rhombohedral bismuth selenide, yttrium at the bismuth position, 1 in 14
functional: GW (G0W0@r²SCAN)
calculated largest eigenvalue gap in the neighborhood of the Fermi level: 1.012 eV
calculated HOMO-LUMO energy gap ΔEHL: 1.012 eV
observed: undoped Bi2Se3 (rhombohedral, R-3m): band gap 0.3 eV (single crystal)

wurtz-stannite Cu₂FeSiS₄, germanium at the silicon position, 1 in 4
functional: DFT-r2SCAN
calculated largest eigenvalue gap in the neighborhood of the Fermi level: 0.659 eV
calculated HOMO-LUMO energy gap ΔEHL: 0.659 eV

K₂Mg₃SiP₄ [C2, No. 5], antimony at the magnesium position (site 1 of 3), 1 in 9
functional: DFT-HSE06
calculated largest eigenvalue gap in the neighborhood of the Fermi level: 0.489 eV
calculated HOMO-LUMO energy gap ΔEHL: 0.000 eV

corundum-type In2O3 [R-3c], Li substituting for In, 6.25% Li
functional: HISS
remark: doubtful: the cell isn't fully relaxed
calculated largest eigenvalue gap in the neighborhood of the Fermi level: 1.713 eV
calculated HOMO-LUMO energy gap ΔEHL: 0.930 eV
net spin magnetic moment per cell: 2 Bohr magnetons
maximum site-projected spin moment: 0.611 Bohr magnetons
observed: undoped In2O3 (corundum (α), R-3c): optical gap 3.7 eV

Al₆Ge₅ [R3̄c, No. 167], silver at the aluminum position, 1 in 24
functional: DFT-HSE06
calculated largest eigenvalue gap in the neighborhood of the Fermi level: 0.438 eV
calculated HOMO-LUMO energy gap ΔEHL: 0.000 eV

K₃Ta₂FeO₉ [P3̄m1, No. 164], neutral potassium monovacancy (site 1 of 2), 30-atom cell
functional: r²SCAN+rVV10
calculated largest eigenvalue gap in the neighborhood of the Fermi level: 0.346 eV
calculated HOMO-LUMO energy gap ΔEHL: 0.000 eV

orthorhombic ZnGeN2 [Pna21]
functional: MS0
calculated largest eigenvalue gap in the neighborhood of the Fermi level: 2.069 eV
calculated HOMO-LUMO energy gap ΔEHL: 2.069 eV
observed: band gap 3.42 eV (powder)

chalcopyrite AgGaSe2 [I-42d], Ti substituting for Ga, 1 in 8
functional: DFT-HSE06
remark: doubtful
calculated largest eigenvalue gap in the neighborhood of the Fermi level: 1.450 eV
observed: undoped AgGaSe2 (I-42d): band gap 1.76 eV (powder, room-temperature reflectance)

In₃Al₃P₂As₄ [C222, No. 21], neutral aluminum-on-indium antisite (next to 2 As and 2 P), 24-atom cell
functional: LAK
calculated largest eigenvalue gap in the neighborhood of the Fermi level: 2.103 eV
calculated HOMO-LUMO energy gap ΔEHL: 2.103 eV

fergusonite lutetium tantalate [C2/c, No. 15], cobalt at the tantalum position, 1 in 4
functional: CAM-B3LYP
calculated largest eigenvalue gap in the neighborhood of the Fermi level: 5.098 eV
calculated HOMO-LUMO energy gap ΔEHL: 5.098 eV
net spin magnetic moment per cell: 2 Bohr magnetons
maximum site-projected spin moment: 0.660 Bohr magnetons

Ac₂SH₄ [R3̄m, No. 166], phosphorus at the sulfur position, 1 in 7
functional: r²SCAN+D3(BJ)
calculated largest eigenvalue gap in the neighborhood of the Fermi level: 2.520 eV
calculated HOMO-LUMO energy gap ΔEHL: 0.543 eV

stannite Cu2HgSiTe4 [I-42m], Mn substituting for Hg, 1 in 4
functional: DFT-HSE06
calculated largest eigenvalue gap in the neighborhood of the Fermi level: 0.836 eV
calculated HOMO-LUMO energy gap ΔEHL: 0.836 eV
net spin magnetic moment per cell: 5 Bohr magnetons
maximum site-projected spin moment: 4.645 Bohr magnetons